First-principles data

Formula, Symmetry, System, Theory, Mean atomic volume [Å³ per atom], observed
Zn5S2Se2Te, "R3m, rhombohedral", -, r2SCAN+rVV10, 22.3, -
AlTiNb, "Imma, orthorhombic", -, DFT (PBEsol), 16.5, -
SrTi2N3, Immm, -, hybrid DFT (HSE06), 12.4, -
Cu3Ru, "P-6m2, hexagonal", -, MACE-MPA-0 (machine-learned potential), 12.6, -
K2CaH3F, Immm, +0.5% biaxial strain in the (001) plane, hybrid DFT (HSE06), 19.7, -
Hf3ZrO8, P-4m2, -1.5% biaxial strain in the (100) plane, DFT (LDA), 10.5, -
B19 TiPt, Pmma, -, PET-OMat-S (machine-learned potential), 15.7, TiPt (Pm-3m): volume 16.26 Å³/atom (diffraction)
NiLaCa2, "P4mm, tetragonal", -, PET-OMat-S (machine-learned potential), 31.0, -
La3YSc4Sb4, I4mm, -, SevenNet-l3i5 (machine-learned potential), 28.2, -
Mg2AlNO2, Cmc21, -, r2SCAN+D3(BJ), 11.3, -
SnSc2Se, "R-3m, rhombohedral", -, DFT (LDA), 20.9, -
Zn3Sc6CdMg2, "Cmmm, orthorhombic", -, hybrid DFT (HSE06), 20.8, -
In2Cu2MgS5, "Cm, monoclinic", under biaxial strain of +4.5% in the (010) plane, r2SCAN+D4, 22.5, -
Ta3ZrGe2, "Fmm2, orthorhombic", -, DFT (PBEsol), 17.1, -
CeRb2CsCl6, "R3, rhombohedral", -, PBE0, 40.5, -
SbGa3N3As, Cm, -, DFT (r2SCAN), 15.1, -